Computed values

HSE06+D3(BJ) run on S1 Se1 Zr1 in P2/m finished: calculated band gap = 1.16 eV; vs measured: S1 Se1 Zr1 (alloy, P-3m1): band gap 1.32 eV (optical absorption)
LDA run on roquesite (copper indium sulfide) (remark: doubtful: the gap is so narrow that the bands may be crossed or inverted) finished: calculated band gap = 0.02 eV; vs measured: band gap 1.5 eV (chalcopyrite, 298 K)
HSE06 run on In3 La1 Rh2 in P6/mmm finished: calculated band gap = 0.00 eV
HSE06 run on kesterite Cu2ZnSnSe4 in I-4, -1% biaxial strain in the (001) plane finished: calculated band gap = 0.78 eV; vs measured: unstrained Cu2ZnSnSe4 (I-4): band gap 1.04 eV
HISS+SOC run on scandium(III) sulfide (Sc2S3) in C2/c finished: calculated band gap = 2.41 eV; vs measured: Sc2S3 (Fddd): optical gap 2.53 eV (at an unstated temperature, by diffuse reflectance, on a powder)
SOGGA11 run on half-Heusler TiPtGe in F-43m, +2% uniaxial strain along [001], other dimensions held finished: calculated band gap = 0.90 eV
HSE12s+SOC run on Pt3 Rh1 in Pm-3m, at p = 6 GPa finished: calculated band gap = 0.00 eV
LDA run on Ge1 Si1 Sn3 in R3m finished: calculated band gap = 0.00 eV
HSE06 run on Mg4SSe3 in Pm-3m, +1.6% uniaxial strain along [110] finished: calculated band gap = 2.67 eV
HSEsol+SOC run on Cr1 Hf2 Mo3 in R-3m finished: calculated band gap = 0.00 eV
sX-LDA run on In1 K1 S1 Te1 in Cc, with the lattice vectors of AgInSTe finished: calculated band gap = 1.74 eV
HSE06 run on Cr1 Ge1 Te3 in R-3 finished: calculated band gap = 0.84 eV; vs measured: band gap 0.6 eV (indirect, approximate)
HSE06 run on Hg2Be4S3Se3 in P3m1 finished: calculated band gap = 2.00 eV
r2SCAN+D3(BJ) run on As2 Ga3 Sb1 in P3m1, with the lattice vectors of In3As2Sb finished: calculated band gap = 0.00 eV
HSE06 run on Si6 Ta1 Ti2 in C222 finished: calculated band gap = 0.00 eV
vdW-DF2 run on indium monotelluride (InTe) in R3m (remark: doubtful: the k-points may have missed a band edge, or a crossing of bands) finished: calculated band gap = 0.20 eV; vs measured: InTe (tetragonal TlSe-type, I4/mcm): band gap 0.4 eV (77 K, scanning tunnelling spectroscopy)